{"formula": "cubic Hf3NbRh12", "sg": "Im-3m", "case": "pressurized to 6 GPa", "xc": "PET-MAD-S 1.6 (machine-learned potential)", "V/N [Å^3/atom]": 14.5}
{"formula": "rhombohedral RbSbTe2", "sg": "R3m", "xc": "r2SCAN", "V/N [Å^3/atom]": 37.8}
{"formula": "Pt2RuNiSi4", "sg": "Pm", "xc": "BLYP", "V/N [Å^3/atom]": 15.2}
{"formula": "Se", "sg": "R-3m", "expt.": "Se (P21/c): volume = 28.47 Å³/atom (173 K, diffraction)", "xc": "rev-vdW-DF2", "V/N [Å^3/atom]": 25.7}
{"formula": "tetragonal NiBiNO", "sg": "P4/nmm", "xc": "PET-OMat-S (machine-learned potential)", "V/N [Å^3/atom]": 14.7}
{"formula": "cubic MnCu2Ga", "sg": "Fm-3m", "case": "initial symmetry I4/mmm", "xc": "PBEsol", "V/N [Å^3/atom]": 12.5}
{"formula": "BaGe4O9", "sg": "P321", "case": "+1.6% biaxial strain in the (11-20) plane", "expt.": "unstrained BaGe4O9 (P3): volume = 13.17 Å³/atom (diffraction)", "xc": "PBEsol", "V/N [Å^3/atom]": 13.5}
{"formula": "SrCu2O2", "sg": "I41/amd", "xc": "r2SCAN", "V/N [Å^3/atom]": 14.7}